Simulation summary

crystal; space group; case; theory; calculated smallest direct gap [eV]; experimental value
trigonal Sn2GeSe6; P-31m, No. 162; -; HSE06@PBE; 1.362; -
orthorhombic GeS; Pnma; sheet, 3 layers; DFT-HSE06; 2.050; bulk GeS (Pnma): smallest direct gap = 1.59 eV (single crystal, 295 K, photoreflectance)
gamma-tellurium dioxide; -; -; DFT-PBE; 3.111; TeO2 (alpha-TeO2 (paratellurite), P41212): smallest direct gap = 3.79 eV (powder, diffuse reflectance spectroscopy)
trigonal ZnMgO2; P3m1, No. 156; (11-20) slab, film thickness 8.2 Å; PBE+D3(BJ); 2.105; ZnMgO2 (alloy, P63mc): band gap = 4.5 eV (film)
Bi2Sb2S3Te3; Cm; sheet, 1 layer; HSE06@PBE; 1.559; -
chalcopyrite silver aluminum diselenide; -; (110) slab, film thickness 4.2 Å; HSE06@PBE; 3.805; bulk AgAlSe2 (I-42d): band gap = 2.55 eV
orthorhombic Ge2SSe; Pmc21, No. 26; isolated sheet, 3 layers thick; DFT (LDA); 1.062; bulk Ge2SSe (alloy, Pnma): smallest direct gap = 1.38 eV (polarised absorption and photoreflectance)
α-tin(II) selenide; Pnma, No. 62; isolated sheet, 3 layers thick; DFT-r2SCAN; 1.189; bulk SnSe (orthorhombic (GeS-type, Pnma)): smallest direct gap = 1.07 eV (single crystal, 20 K, photoreflectance)
AlN; F-43m; (110) surface, 9.3 Å film; RPBE; 2.806; AlN (F-43m): smallest direct gap = 5.93 eV (film, spectroscopic ellipsometry)
monoclinic hafnium germanate (HfGeO4); P2/c, No. 13; (001) slab, film thickness 7.4 Å; WC; 2.550; -
tetragonal BeLiAs; P4/nmm, No. 129; (100) slab, film thickness 5.6 Å; DFT-PBE; 0.729; -
2H-WS2; P63/mmc; -; rev-vdW-DF2; 1.793; smallest direct gap = 1.98 eV (300 K, A exciton transition energy, exciton binding not added)
hexagonal MoSeTe; P63mc, No. 186; isolated sheet, 2 layers thick; HSE06@PBE; 1.170; -
epsilon-indium monoselenide; P-6m2, No. 187; -; PBE+D3(BJ); 0.263; band gap = 1.31 eV (4 K, near-band-edge photoluminescence peak)
monoclinic ZrHfSeS5; Pm, No. 6; isolated sheet, thickness 1 layer; HSE06@PBE; 1.865; -
Al4PAs2Sb; P3m1; (11-20) surface, 4.1 Å film; PBE0@PBE; 3.395; -